Simulation summary

ordered Cd0.5Hg0.5Se [P3m1] (same cell size and shape as CdHgS2) was studied in TASK, where its calculated band gap equals 1.02 eV.

Within PBE, AgVO3 [Fd-3m] is found to have an average volume per atom of 12.4 Å³ per atom. Experiment gives AgVO3 (C2/c) a volume of 14.08 Å³/atom (diffraction).

Within PBE, B1 BaTe (+2.4% strain applied along the [001] axis) is found to have a mass per unit volume of 4.851 g/cc, a nearest-neighbor distance averaged over all atoms of 3.534 Å, a minimum first-shell coordination distance d_min of Ba of 3.534 Å, a maximum distance from Ba to its first-shell neighbors of 3.630 Å and an average Poisson strain of -0.282 %. As measured, unstrained BaTe (Fm-3m) has a density of 5.13 g/cm³ (298 K).

Within HSE06, In2AlAsSb2 [P3m1] (+3% (0001) biaxial strain, out-of-plane dimension fixed) (remark: doubtful: the gap is so narrow that the bands may be crossed or inverted) is found to have a calculated direct band gap of 0.075 eV.

wurtzite CdSe [P6_3mc] (biaxially strained by -2.4% in the (0001) plane) was studied in PBE, where its hole effective mass (harmonic mean over directions) equals 0.169 mₑ, its E(ε) − E(0) equals 9.097 meV/atom and its average in-plane stress (tensile positive) equals -1.931 GPa. Experimentally, unstrained CdSe (P63mc) has a hole mass of 0.6 m_e.

Within PBEsol, Ga5P2AsSb2 [Cm] is found to have an average volume per atom of 23.7 Å³ per atom.

Within PBE, WRe [Cmmm] (biaxially strained by -1% in the (100) plane) is found to have a D(E) averaged from about 0.2 eV below to about 0.2 eV above EF of 0.829 states/eV per atom, an average vF of 6.977 10⁵ m/s, an E(ε) − E(0) of 4.166 meV/atom and an average in-plane stress (tensile positive) of -4.516 GPa.

Within r²SCAN, a sheet of Mo2S3Te (+3% biaxial strain in its plane) is found to have a CBM depth below vacuum of 4.54 eV.

ordered Sn0.25Si0.75 [P3m1] (-0.8% strain applied along the [11-20] axis) was studied in GFN1-xTB (tight binding), where its lowest optical phonon frequency at Γ (imaginary shown as negative) equals 53.90 cm⁻¹.

ordered HgSe0.5Te0.5 [R3m] was studied in HSE06, where its calculated band gap equals 0.00 eV.

Within PBE, nickeline (NiAs) (+2.25% [11-20] uniaxial strain, lateral dimensions fixed) is found to have a D(E) averaged from about 0.2 eV below to about 0.2 eV above EF of 0.633 states/eV per atom, an E(ε) − E(0) of 4.167 meV/atom and a tension-positive uniaxial stress of 4.034 GPa.

BaMnSb2 [I4/mmm] (biaxially strained by -1.2% in the (100) plane) was studied in PBEsol, where its net spin moment equals 0.00 μ_B/atom.